First-principles data

When TaW2Ge [P4/nmm] is calculated with r2SCAN, the mean atomic volume is 16.0 Å³/atom.
When ThFe2Ge2 [I4/mmm] (double counting: fixed, bands: pbesol, kelvin: 600) is calculated with PBEsol+DMFT at 600 K with a fixed double counting, the magnetic-ion share of the DMFT DOS at the gap edge where that share is smaller (0 if gapless or if a wide band sets the gap) is 0.00 %.
We ran r2SCAN on delafossite AgAlO$_2$ [No. 166] and found that its formation energy per atom is -2.18 eV atom⁻¹.
We ran PBEsol on Nb2Mn3Be [R-3m] and found that its rigidity modulus is 99 GPa and its tensile modulus is 261 GPa.
When Zr$_3$NbMo$_4$N$_8$ [No. 6] is calculated with r2SCAN, the formation energy per atom is -1.15 eV atom⁻¹.
We ran r2SCAN on WO$_3$ [No. 26] (spin-restricted) and found that its calculated lowest direct bandgap is 2.39 eV. In the lab, WO3 (P21/c) shows a smallest direct gap of 3.5 eV (direct optical gap, photoelectrochemical).
When TiBN$_2$ [No. 5] is calculated with r2SCAN, the formation energy per atom is -1.60 eV atom⁻¹.
When Mn$_5$SiO$_{12}$ [No. 65] is calculated with r2SCAN+U, the maximum magnetic moment on an individual atom is 2.54 μB, the saturation magnetisation μ_0M_s is 0.22 T and the energy gain of the FM state over the most stable alternative spin configuration is -28 meV per magnetic atom.
We ran r2SCAN on Cu$_2$RuWO$_6$ [No. 2] and found that its formation energy per atom is -1.37 eV atom⁻¹.
When KNa$_{13}$LaTcSi$_4$O$_{20}$ [No. 82] is calculated with HSE06, the calculated band gap E$_g$ is 1.99 eV.
When YAl$_2$Si$_2$ [No. 164] is calculated with r2SCAN, the mass density is 3.30 g/cm3, the energy above the convex hull of competing phases is -12 meV/atom, the cohesive energy is 4.54 eV atom⁻¹ and the electronic density of states at the Fermi level N(E$_F$) is 0.31 per eV per atom.
When (ClO2F)(ClOF3) [Pnma] is calculated with HSE06, the calculated band gap E$_g$ is 5.02 eV.
We ran r2SCAN on LuFe$_2$Ge$_2$ [No. 139] and found that its mass density is 8.89 g/cm3, its energy above the convex hull of competing phases is -21 meV/atom, its cohesive energy is 4.70 eV atom⁻¹ and its electronic density of states at the Fermi level N(E$_F$) is 0.32 per eV per atom.
When Rh$_2$WO$_6$ [No. 62] is calculated with r2SCANh, the formation energy per atom is -1.48 eV atom⁻¹.
When the (111) surface of ScPt$_2$Zn [No. 225] is calculated with r2SCAN, the surface energy per unit area is 1.51 J/m^2.
When CaMgTe2 [R-3m] is calculated with diffusion Monte Carlo on cohesion (with LDA's fixed nodes), the atomisation energy per atom calculated with diffusion QMC is 3.57 eV atom⁻¹.
When SrMo$_2$O$_6$ [No. 62] is calculated with r2SCAN, the mass density is 5.36 g/cm3, the energy above the convex hull of competing phases is 84 meV/atom, the cohesive energy is 5.81 eV atom⁻¹ and the electronic density of states at the Fermi level N(E$_F$) is 0.19 per eV per atom.
We ran r2SCAN on Li$_4$MgFe$_4$Co$_2$SiAs$_5$ [No. 35] and found that its maximum magnetic moment on an individual atom is 2.59 μB, its saturation magnetisation μ_0M_s is 0.00 T and its abs((N_↑ − N_↓)/(N_↑ + N_↓)) at E$_F$ is 0.00 %.
When MgPtMoO6 [P2/c] is calculated with r2SCAN, the net magnetization is 0.00 μ_B/atom.
When BeB$_9$O$_{13}$(OH)$_3$ [No. 1] is calculated with r2SCAN, the energy above the convex hull of competing phases is 36 meV/atom.
When Mn$_2$NbSb [No. 139] is calculated with r2SCAN, the mean atomic volume is 17.2 Å³/atom.
We ran r2SCAN on the (22-1) surface of LaMoN3 [Cm] and found that its surface energy per unit area is 1.24 J/m^2.
When Ba$_4$CuO$_4$ [No. 8] is calculated with r2SCAN, the mean atomic volume is 21.5 Å³/atom.
When HfO2 [Pca21] is calculated with the RPA on the volume (on r2SCAN's orbitals), the V$_0$ (RPA) is 10.94 Å³/atom. Measurements on HfO2 (P21/c) find a volume of 11.53 Å³/atom (diffraction).